DFT results

Formula & Space group & Case & Theory & Remark & Result & observed \\
\hline
Al2AsSb & P-4m2 & - & DFT-PBEsol & - & V/N 26.0 Å3/atom & - \\
tetragonal Cs₂ClBr & P4/mmm, #123 & +1.5% biaxial strain in the (001) plane & PBEsol+D3(BJ) & - & hole effective mass (harmonic mean over directions) 0.926 mₑ; strain energy E_s 1.779 meV per atom; average in-plane normal stress (+ tensile, − compressive) 0.615 GPa & - \\
trigonal Al₃As₂Sb & P3m1, #156 & - & SevenNet-l3i5 (machine-learned potential) & - & E_f -0.36 eV/atom & - \\
orthorhombic Sr₆CGeO₂ & Imm2, #44 & - & HSE06@PBE & - & calculated E_g 1.21 eV & - \\
fcc nickel & - & spins alternating (111) planes & DFT-PBEsol & doubtful & average DOS within approximately ±0.4 eV of the Fermi level 2.079 states/eV per atom & - \\
rhombohedral Nb₄TiCN₄ & R3m, #160 & at 7.5 GPa & PET-MAD-S 1.6 (machine-learned potential) & - & V/N 10.4 Å3/atom & - \\
NbSn₂STe₄Se & - & freestanding sheet & DFT-PBEsol & - & work function 4.83 eV & - \\
cubic potassium hexachlorostannate & Fm-3m, #225 & - & PET-MAD-S 1.6 (machine-learned potential) & - & V/N 27.8 Å3/atom & volume 27.45 Å³/atom (diffraction) \\
Li2AgSb & Fm-3m & - & DFT (LDA) & - & theoretical density 6.260 g/cc; average nearest-neighbor distance ⟨d_NN⟩ 2.758 Å; cell parameter a 6.369 Å; ⟨d⟩ from the Sb site to its 8 NNs 2.758 Å & - \\
rhombohedral lithium aluminate (LiAlO₂) & R3m, #160 & at 4.5 GPa & DFT-PBE & - & V/N 8.8 Å3/atom & LiAlO2 (P41212) at ambient pressure: volume 10.43 Å³/atom (345 K, diffraction) \\
stannite-type copper manganese tin sulfide & - & +0.75% biaxial strain in the (001) plane & DFT-PBEsol & - & V/N 19.7 Å3/atom & - \\
monoclinic Al₄PAsSb₂ & Pm, #6 & on the lattice of Ga4PAsSb2 & HSE06+D3(BJ) & - & calculated smallest valence-to-conduction band gap at the same k-point 1.466 eV & - \\
rhombohedral TiBiFe₂O₆ & R3, #146 & - & DFT (LDA) & - & total magnetic moment per atom 0.02 μ_B/atom & - \\
InTe & Fm-3m & - & PET-OMat-S (machine-learned potential) & - & incompressibility 48 GPa & bulk modulus 69.7 GPa (6-coordinate) \\
trigonal YLuO₃ & P3m1, #156 & +2.4% uniaxial strain along [0001] & DFT-PBEsol & - & strain energy E_s 3.040 meV per atom; longitudinal stress in uniaxial tension (+) or compression (−) 3.373 GPa & - \\
rhombohedral PbBi₂SnO₆ & R32, #155 & at 6 GPa & mBJ & - & hole effective mass (harmonic mean over directions) 0.453 mₑ & - \\